Simulation summary

cubic CsCdCl3 (Pm-3m), +1.5% biaxial strain in the (001) plane
functional: DFT (PBEsol)
lowest optical phonon at the zone centre (negative if imaginary): 46.74 cm⁻¹

Ga2IrSc (Cmcm)
functional: DFT (LDA)
density of states within about 0.2 eV of the Fermi level: 0.610 states/eV per atom

ordered Sn0.25Si0.75 (R3m), biaxial ε∥ = +0.8%, (0001) plane
functional: PBEsol on HSE06 bands + spin-orbit coupling
remark: doubtful: the k-mesh, or the interpolation on it, may be too coarse
hole mobility at 300 K (mean over directions): 2578 cm²/(V s)
hole mobility at 300 K (in the strained plane, on average): 3491 cm²/(V s)
hole mobility at 300 K (normal to the strained plane): 752.5 cm²/(V s)

Cs6OPo2 (P-3m1)
functional: DFT (PBEsol)
formation energy: -1.00 eV per atom

Rh3PtGa2 (P2/m)
functional: optPBE-vdW
density of states within about 0.2 eV of the Fermi level: 0.752 states/eV per atom

Li3TaS4 (P-43m)
functional: PET-OMat-S (machine-learned potential)
longitudinal speed of sound in a polycrystal: 2.879 km/s
transverse speed of sound in a polycrystal: 1.641 km/s
elastic Debye temperature: 178.3 K

AgAu2KSe2 (C2/m)
functional: HLE16
mean electronic relative permittivity: 4.051
long-wavelength refractive index (mean over directions): 2.013

Al3Co2Cu (Cmmm)
functional: r2SCAN+rVV10
formation energy: -0.41 eV per atom

Ta2Co (I4/mcm), -3% biaxial strain in the (001) plane
functional: DFT (r2SCAN)
lowest optical phonon at the zone centre (negative if imaginary): 109.8 cm⁻¹

SnTa2 (I4/mmm)
functional: DFT (PBEsol)
remark: without LO-TO splitting
highest zone-center phonon frequency: 197 cm⁻¹

Co2GeNiSi2 (P4mm)
functional: DFT (PBEsol)
elastic constant C44: -4.05 GPa
largest spin moment on one atom: 0.116 μB

ordered Sc0.625Al0.375N (P4mm)
functional: DFT (PBEsol)
lowest optical phonon at the zone centre (negative if imaginary): 135.4 cm⁻¹

K3NbO4 (Imm2)
functional: AM05
hole mass (harmonic mean over directions): 3.591 m_e

Al2Cs2P2S (C2/m)
functional: DFT (PBEsol)
hole mass (harmonic mean over directions): 0.608 m_e
shear modulus (Hill average): 20.37 GPa
Young's modulus (Hill average): 50.12 GPa
Poisson's ratio (Hill average): 0.230
longitudinal speed of sound in a polycrystal: 4.011 km/s

Cs2CaMgBi2 (P-4m2)
functional: r2SCAN0
calculated band gap: 2.02 eV

CoNiP4W2 (P-3m1)
functional: DFT (PBEsol)
volume: 13.0 Å³ per atom

alpha-tin selenide (Pnma), under uniaxial strain of +1.6% in the [100] direction, other dimensions fixed
functional: DFT (LDA)
energy relative to the unstrained cell: 1.327 meV/atom
uniaxial stress, positive in tension: 0.993 GPa

O8Sc3Y (Cm), biaxial ε∥ = +0.8%, (010) plane
functional: OFR2
calculated band gap: 3.53 eV

PdV5 (Cmmm), under 4.5 GPa pressure
functional: DFT (r2SCAN)
density of states within about 0.2 eV of the Fermi level: 0.831 states/eV per atom

BaNb2O6 (barium metaniobate) (C2/m), uniaxial strain ε = -1.6% along [001]
functional: evGW0@PBEsol
calculated band gap: 5.80 eV
observed: unstrained BaNb2O6 (C2221): band gap = 3.77 eV (powder, diffuse reflectance)

HfMnSb2 (P-3m1)
functional: AM05
density of states within about 0.4 eV of the Fermi level: 0.558 states/eV per atom
spin polarisation near the Fermi level: -2.96 %
largest spin moment on one atom: 3.648 μB

As2BrCa4I (R-3m), cell parameters taken from Sr4As2BrI
functional: hybrid DFT (HSE06)
calculated band gap: 2.32 eV

LaLuO8V2 (I-4m2)
functional: DFT (LDA)
calculated smallest direct gap: 2.897 eV

Co8Ru (I4/mmm)
functional: DFT (r2SCAN)
calculated band gap: 0.00 eV

AuCl2K (C2/m)
functional: DFT (r2SCAN)
mean electronic relative permittivity: 2.357
long-wavelength refractive index (mean over directions): 1.535

F3GeLi (R3m)
functional: HSE06+BSE
binding energy of the lowest direct exciton: 1.188 eV
energy of the lowest bright exciton: 5.013 eV
refractive index at 589 nm with excitons: 1.775

Al5GaN4P2 (P3m1), under 4.5 GPa pressure
functional: DFT (r2SCAN)
remark: without LO-TO splitting
highest zone-center phonon frequency: 773 cm⁻¹

Au3Pt2Y (Imm2)
functional: DFT (PBEsol)
volume: 18.1 Å³ per atom

LaPtSn (P-6m2), -3.6% biaxial strain in the (11-20) plane
functional: DFT (r2SCAN)
remark: without LO-TO splitting
highest zone-center phonon frequency: 177 cm⁻¹

Pd7Cd (Fm-3m), -2.4% uniaxial strain along [110]
functional: MACE-MPA-0 (machine-learned potential)
energy relative to the unstrained cell: 4.048 meV/atom
uniaxial stress, positive in tension: -3.591 GPa

PdPtSi4Zr4 (C2/m)
functional: DFT (r2SCAN)
mean distance from Pt to its 4 nearest neighbours: 2.436 Å
mean distance from Pd to its 4 nearest neighbours: 2.428 Å

CdKLiSe2 (P3m1)
functional: PET-MAD-S 1.6 (machine-learned potential)
elastic constant C44: 19.93 GPa
Poisson's ratio (Hill average): 0.249
longitudinal speed of sound in a polycrystal: 3.762 km/s
transverse speed of sound in a polycrystal: 2.174 km/s
elastic Debye temperature: 242.0 K